| compound | symmetry | case | functional | remark | result | experiment |
|---|---|---|---|---|---|---|
| Rh-Cu compound Rh3Cu | P-6m2 | - | PBEsol | - | electron-phonon resistivity at 300 K 13.1 micro-ohm cm | - |
| tantalum phosphide (TaP) | P-6m2 | - | PBEsol | doubtful | basal-plane resistivity due to electron-phonon scattering at room temperature 25.27 micro-ohm cm; c-axis resistivity due to electron-phonon scattering at room temperature 11.65 micro-ohm cm; electron-phonon coupling constant λ 0.072; electron mean free path at room temperature 29.32 nm | TaP (I41md): resistivity 77.98 μΩ cm (single crystal, in the basal plane, 300 K, dc transport in a PPMS) |
| body-centered tetragonal In | - | +0.5% isotropic strain within the (001) plane | r²SCAN | - | cell volume per atom 26.4 Å^3/atom | unstrained In (I4/mmm): volume 26.02 Å³/atom (diffraction) |
| B1 Ga1 P1 Sb1 | P3m1 | - | PET-MAD-S 1.6 (machine-learned potential) | - | bulk modulus B 88 GPa | - |
| rutile RuO2 | - | +1% isotropic strain within the (001) plane | MACE-MPA-0 (machine-learned potential) | - | energy difference ΔE with respect to the unstrained lattice 1.522 meV per atom; average in-plane stress (σ_xx + σ_yy)/2 (tensile > 0) 2.220 GPa | - |
| lanthanum aluminum germanide (LaAl2Ge2) | P-3m1 | +2% [0001] uniaxial strain | AM05 | - | electronic density of states near the Fermi level (within about 0.2 eV) 0.369 states/eV per atom; energy difference ΔE with respect to the unstrained lattice 2.430 meV per atom; uniaxial stress (tension positive) 1.590 GPa | - |
| aluminum nitride (AlN) | - | +1% isotropic strain within the (0001) plane | PET-MAD-S 1.6 (machine-learned potential) | - | energy difference ΔE with respect to the unstrained lattice 2.804 meV per atom; average in-plane stress (σ_xx + σ_yy)/2 (tensile > 0) 4.235 GPa | - |
| titanium tin sulfide (TiSnS4) | I-4 | - | PBE | - | cell volume per atom 28.8 Å^3/atom | - |